Computed values

- CdMnCr₄Se₈ (space group F4̄3m), on the lattice of MgMnCr4Se8: HSE maximum local spin moment 4.511 Bohr magnetons
- FrBiCl6 (space group R-3): r²SCAN static εr 6
- PtGaSi (space group F-43m): r²SCAN (remark: doubtful: two programs disagree under PBEsol) bulk resistivity at room temperature 16 μΩ·cm
- HfRuNiSi₂ (space group I4̄m2): LDA D(E) averaged from about 0.2 eV below to about 0.2 eV above EF 0.449 states/eV per atom
- CaGaH₅ (space group P2₁): GGA-PBEsol formation energy -0.2 eV per atom
- LaSc2Ga3 (space group P4/mmm), -0.8% biaxial strain in the (001) plane: HSE calculated energy gap 0.0 eV
- CsKCd₂SPo₂ (space group Cm), +3.6% biaxial strain in the (001) plane: GGA-PBEsol calculated energy gap 0.9 eV
- VHf₂S₂Se₄ (space group C2): HSE D(E) averaged from about 0.2 eV below to about 0.2 eV above EF 0.037 states/eV per atom, near-EF spin polarization 66.28 %, maximum local spin moment 1.192 Bohr magnetons
- MgSc2B6 (space group P6/mmm): PET-MAD-S 1.6 (machine-learned potential) (remark: without LO-TO splitting) ω_max(Γ) 688 cm^-1
- Sb₂Te₃ (space group Fdd2): HSE calculated smallest direct gap 0.550 eV
- rhombohedral LaGaO₃: vdW-DF3-opt2 atomic volume 12 Å^3/atom; vs expt.: volume 11.91 Å³/atom (diffraction)
- MgZrIrCo (space group F4̄3m), +3% biaxial strain in the (110) plane: r²SCAN atomic volume 16 Å^3/atom
- Ag₃PS₄ (space group P4̄3m), +1.5% biaxial strain in the (111) plane: r²SCAN atomic volume 22 Å^3/atom; vs expt.: unstrained Ag3PS4 (Pmn21): volume 21.32 Å³/atom (diffraction)
- Ba₂OBrI (space group C2/m), on the lattice of Sr2OBrI: GGA-PBEsol static εr 7
- SrPtZn (space group P6̄m2): PET-OMAD-S (machine-learned potential) atomic volume 23 Å^3/atom
- AgCu2AsSe4 (space group Pmn21): HSE calculated energy gap 0.4 eV
- La2Au3Cu (space group Pmm2): MACE-MPA-0 (machine-learned potential) (remark: without LO-TO splitting) ω_max(Γ) 170 cm^-1
- ordered AlAs₀.₈Sb₀.₂ (space group I4̄m2): GGA-PBEsol θD^el 354.5 K
- Rb₂NaRhH₆ (space group P3̄m1): MACE-MPA-0 (machine-learned potential) elastic stiffness c44 3.32 GPa, Γ-point frequency of the computational cell's topmost phonon branch 1764 cm^-1, Poisson's ratio (Voigt–Reuss–Hill average) 0.299, polycrystalline longitudinal sound velocity 2.937 km s⁻¹, speed of sound (shear waves, polycrystal) 1.572 km s⁻¹, θD^el 201.8 K
- Sc6NiRu2Ir3 (space group C2/m): LDA D(E) averaged from about 0.4 eV below to about 0.4 eV above EF 0.367 states/eV per atom
- TiAg₂ (space group Cmcm): HSE (remark: not the ground state) D(E) averaged from about 0.2 eV below to about 0.2 eV above EF 0.364 states/eV per atom, near-EF spin polarization 9.33 %, maximum local spin moment 0.788 Bohr magnetons
- KLa₂NbO₆ (space group C2/m), +2% biaxial strain in the (001) plane: BLYP calculated energy gap 3.9 eV
- MgZrIrRh (space group F4̄3m): r²SCAN (remark: without LO-TO splitting) ω_max(Γ) 301 cm^-1
- ordered Cd₀.₂Zn₀.₈S₀.₆Te₀.₄ (space group R3m), at 1 GPa: Stillinger-Weber (force field) atomic volume 24 Å^3/atom